| Compound | Space group | Case | Theory | Result | experiment |
|---|---|---|---|---|---|
| MgTiO3 | P4mm | - | MACE-MPA-0+D3(BJ) (machine-learned potential) | volume 12.6 Å³ per atom | MgTiO3 (R-3): volume = 10.25 Å³/atom (diffraction) |
| CdZn2O3 | Imm2 | biaxial ε∥ = +2%, (001) plane | GGA-PBEsol | energy relative to the unstrained cell 2.285 meV/atom; mean in-plane stress, positive in tension 1.361 GPa | - |
| MgAg4Cd2Sn | R-3m | -1% [0001] uniaxial strain | GGA-PBE | mean transverse strain 0.269 % | - |
| dihafnium nitride (Hf2N) | P4_2/mnm | biaxial ε∥ = +1.5%, (001) plane | GGA-PBEsol | density of states within about 0.2 eV of the Fermi level 0.415 states/eV per atom; mean in-plane stress, positive in tension 6.235 GPa | - |
| YSc2N3 | I4/mmm | biaxial ε∥ = +1.6%, (001) plane | rev-vdW-DF2 | lowest optical phonon at the zone centre (negative if imaginary) 129.9 cm⁻¹ | - |
| WTa3SeTe7 | Pm | - | MS2 | calculated band gap 0.00 eV | - |
| Ta2InSnS4 | P-6m2 | - | PET-OMat-S (machine-learned potential) | volume 21.5 Å³ per atom | - |
| AuAlNCl | R3m | - | GGA-PBE | calculated band gap 0.00 eV | - |